Computed values

| Crystal | Space group | System | Theory | Remark | Result | measured |
|---|---|---|---|---|---|---|
| ReB4 | P63/mmc | - | vdW-DF-cx | - | bulk modulus B 314 GPa | - |
| Hg<sub>3</sub>Cs<sub>2</sub>I<sub>8</sub> | No. 8 | - | r²SCAN | - | cohesive energy E<sub>coh</sub> 1.81 eV atom⁻¹ | - |
| Co4Nb2O9 | P-3c1 | - | PBE0 | - | spin moment at the Co site 2.62 μ_B | ordered moment 2.82 μB (trigonal corundum-derived, for Co, 5 K, single crystal neutron diffraction) |
| CoS2 | Pa-3 | - | PBE0 | - | spin moment at the Co site 1.03 μ_B | ordered moment 0.9 μB (pyrite, for Co, 2 K) |
| RbCoF<sub>3</sub> (rubidium cobalt fluoride) | No. 221 | - | PBE0 | - | spin moment at the Co site 2.66 μ_B | RbCoF3 (phase not stated): ordered moment 3 μB (for Co, 4.2 K) |
| alpha-gallium arsenate | - | - | PBE+D3, Reuss's bound, as under hydrostatic pressure | - | bulk modulus B 36 GPa | - |
| TiMn2 | P63/mmc | - | GGA-PBEsol | - | E<sub>form</sub> -0.27 eV atom⁻¹ | formation enthalpy -86.75 kJ/mol (298 K, drop calorimetry) |
| CoLuC<sub>2</sub> | No. 38 | - | AM05 | - | mean atomic volume 11.1 A^3/atom | - |
| Hf2InC MAX phase | P63/mmc | - | PBE+D3 | - | unit-cell parameter a 3.298 Å; cell length c 14.733 Å | a = 3.31 Å (powder, X-ray diffraction) |
| FeLa<sub>4</sub>Sb<sub>2</sub>Se<sub>10</sub> | No. 57 | - | r2SCAN, corrected for spin-orbit coupling | - | E<sub>form</sub> -1.49 eV atom⁻¹ | - |
| Ba3Tb2P4S16 | Pbcn | - | GGA-PBEsol | - | mean atomic volume 24.2 A^3/atom | volume 24.74 Å³/atom (293 K, diffraction) |
| tetragonal bismuth oxychloride | - | - | B3LYP | it relaxed far from the starting structure | theoretical E<sub>g</sub> (direct) 4.72 eV | smallest direct gap 3.5 eV (298 K, optical absorption) |
| KBO<sub>2</sub> (potassium metaborate) | No. 167 | - | PET-OMat (a learned potential that was trained on PBE), at its own relaxed structure and not DFT's | - | mean atomic volume 15.0 A^3/atom | volume 14.37 Å³/atom (diffraction) |
| MoI<sub>2</sub> (molybdenum diiodide) | No. 64 | - | RPBE | it relaxed far from the starting structure | E<sub>form</sub> -0.38 eV atom⁻¹ | formation enthalpy -105 kJ/mol |
| rhombohedral sulfur | - | - | r2SCAN+D4 | - | theoretical bandgap 2.17 eV | S (native sulfur, Fddd): band gap 2.6 eV (approximate) |
| wulfenite (PbMoO4) | I41/a | - | r2SCANh | without LO-TO splitting | highest-frequency Γ mode without LO–TO splitting 906 cm-1 | highest zone-centre phonon 876 cm⁻¹ (tetragonal wulfenite, powder, Raman spectroscopy) |
| LaPO4 | P21/c | - | BEEF-vdW | - | stiffness matrix element C33 147 GPa; stiffness matrix element C44 42.7 GPa; stiffness matrix element C66 43.0 GPa | - |
| double perovskite WCoBa<sub>2</sub>O<sub>6</sub> | - | - | HSEsol | of the electrons alone, at long wavelengths | refractive index 2.15; double refraction 0.000 | - |
| PtPr | No. 62 | - | GGA-PBE | - | E<sub>form</sub> -1.11 eV atom⁻¹ | PtPr (Cmcm): formation enthalpy -206.9 kJ/mol (298 K, high temperature calorimetry) |
| CdCl2-type manganese(II) chloride | - | - | AM05 | it relaxed far from the starting structure | unit-cell parameter a 3.664 Å; cell length c 27.375 Å | a = 3.69, c = 17.461 Å (rhombohedral, 298 K, hexagonal axes, X-ray powder diffraction) |
| Cu3Mg(OH)6Cl2 | P-3m1 | - | r2SCAN+U+rVV10 | - | E<sub>form</sub> -1.25 eV atom⁻¹ | - |
| alpha-lithium nitride | - | geometry: r2SCAN | G0W0 from HSE06 | - | theoretical bandgap 2.63 eV | band gap 2.18 eV (hexagonal alpha-Li3N, single crystal, optical measurement) |
| alpha-pentatantalum trisilicide | No. 140 | - | BEEF-vdW | - | unit-cell parameter a 6.550 Å; cell length c 11.931 Å | a = 9.88 Å (T1, tetragonal) |
| Sr-åkermanite (Sr2MgSi2O7) | P-421m | - | B3LYP | - | theoretical E<sub>g</sub> (direct) 6.86 eV | - |
| Sn<sub>2</sub>RbBr<sub>5</sub> | No. 140 | - | r²SCAN | - | unit-cell parameter a 8.488 Å; cell length c 15.041 Å | a = 8.433, c = 14.735 Å (tetragonal, (NH4)Pb2Br5 type, 295 K, neutron powder diffraction) |
| Tl<sub>2</sub>O (thallium(I) oxide) | No. 166 | - | r2SCAN+rVV10 | - | unit-cell parameter a 3.502 Å; cell length c 38.315 Å | a = 3.516, c = 37.67 Å (trigonal) |
| alpha-diniobium carbide | No. 62 | - | BEEF-vdW | - | mean atomic volume 14.1 A^3/atom | - |
| α-strontium metatantalate | - | geometry: r2SCAN | HISS | - | theoretical bandgap 5.66 eV | band gap 4.4 eV (powder, diffuse-reflection absorption spectroscopy) |
| TiN (titanium nitride) | - | - | PET-OMATPES (a learned potential that was trained on r2SCAN), at its own relaxed structure and not DFT's | - | mean atomic volume 9.5 A^3/atom | volume 9.51 Å³/atom (diffraction) |
| rock-salt YS | Fm-3m | - | r2SCAN+rVV10 | - | isotropic shear modulus 49.6 GPa; Young's modulus of a randomly oriented polycrystal 128 GPa; isotropic Poisson ratio ν 0.293; stiffness matrix element C11 254 GPa; stiffness matrix element C12 28.1 GPa; stiffness matrix element C13 28.1 GPa | shear modulus 48.88 GPa (NaCl type, polycrystal), Young's modulus 125.5 GPa (single crystal, isotropic average of ultrasonic single-crystal elastic constants), Poisson's ratio 0.284 (single crystal, isotropic average of ultrasonic single-crystal elastic constants), C11 250 GPa, C12 20 GPa |
| K<sub>2</sub>Mg(CO<sub>3</sub>)<sub>2</sub> (potassium magnesium carbonate) | No. 166 | - | r2SCAN, at 300 K with vibrations | - | mean atomic volume 12.3 A^3/atom | - |
| calcite-type VBO3 | R-3c | on the r2SCAN+U structure | r2SCAN+U with independent particles and HSE06's gap, where absorption reaches 1 per μm | by direct transitions alone, 0.32 eV above the indirect gap | theoretical optical band gap energy 3.14 eV | - |